1. InGa4AlP6 [Pmm2], +3% uniaxial strain along [001]: r2SCAN meta-GGA V/N 21.4 Å³ per atom
2. PbFCl-type GdOCl, under uniaxial strain of -3% in the [001] direction: r2SCAN meta-GGA V/N 17.2 Å³ per atom
3. Ni₃Sb [P6₃/mmc]: PET-OMat-S (machine-learned potential) V/N 12.9 Å³ per atom [measured: Ni3Sb (Pmmn): volume 13.02 Å³/atom (diffraction)]
4. AlZnNi₄Zr₂ [P-3m1]: SevenNet-0 (machine-learned potential) V/N 14.8 Å³ per atom
5. Mn5Fe [Cm], +1.6% biaxial strain in the (100) plane: HSE06 hybrid DFT (remark: doubtful: the cells may differ in a second way, such as a distortion that only some of them made, so their differences needn't come from the stated change) V/N 10.2 Å³ per atom
6. Al₅InN₆ [P3m1], (0001)-plane biaxial strain: -3%: PET-MAD-S 1.6 (machine-learned potential) V/N 10.7 Å³ per atom
7. POCl₃ [Pmn2₁]: HSE06+D3 V/N 29.8 Å³ per atom
8. C7H8O2Te [P-1], at 1 GPa: rVV10 V/N 9.9 Å³ per atom
9. CuCo₂Ti₃ [P-3m1]: EAM (force field) V/N 14.3 Å³ per atom
10. Zr4C2AsSe [P-6m2]: HSE06 hybrid DFT V/N 16.2 Å³ per atom
11. Mo₂ZrSe₄Te₂ [Cm], (010)-plane biaxial strain: +1.5%: rVV10 V/N 25.0 Å³ per atom
12. ScY₃O₆ [R3]: r2SCAN meta-GGA V/N 13.7 Å³ per atom
13. In4AlPBi4 [Imm2]: PET-OMAD-S (machine-learned potential) V/N 33.5 Å³ per atom
14. C₆H₆Se₄ [P2₁], under an applied pressure of 1.5 GPa: r2SCAN+D3(BJ) V/N 12.6 Å³ per atom
15. YLuAu6 [Pmm2], +0.75% uniaxial strain along [001]: r2SCAN meta-GGA V/N 19.5 Å³ per atom
16. WAs2 [Cmc21]: r2SCAN meta-GGA V/N 17.1 Å³ per atom
17. Ag₂POF₅ [Imm2]: AM05 V/N 16.5 Å³ per atom
18. C₄H₅BrN₂O [P-1], under an applied pressure of 3 GPa: rVV10 V/N 9.4 Å³ per atom [measured: C4H5BrN2O (P-1) at ambient pressure: volume 11.53 Å³/atom (293 K, diffraction)]
19. NbTiZrSb [I4/mmm]: r2SCAN meta-GGA V/N 19.7 Å³ per atom
20. Br [C2/m], under an applied pressure of 4 GPa: vdW-DF3-opt1 V/N 25.9 Å³ per atom [measured: Br (Cmce) at ambient pressure: volume 33.99 Å³/atom (250 K, diffraction)]
21. Ti₂WCr₃C₆ [C2/m]: SevenNet-0 (machine-learned potential) V/N 9.4 Å³ per atom
22. Mo₂ZrSe₈ [P-3m1]: PET-OMAD-S+D3(BJ) (machine-learned potential) (remark: doubtful: it relaxed to a cell whose proportions differ from the given one's by over 8%) V/N 25.7 Å³ per atom
23. NbGaF3 [Pm-3m]: r2SCAN-L V/N 15.3 Å³ per atom
24. AlNiGe [F-43m]: MACE-MPA-0 (machine-learned potential) V/N 15.1 Å³ per atom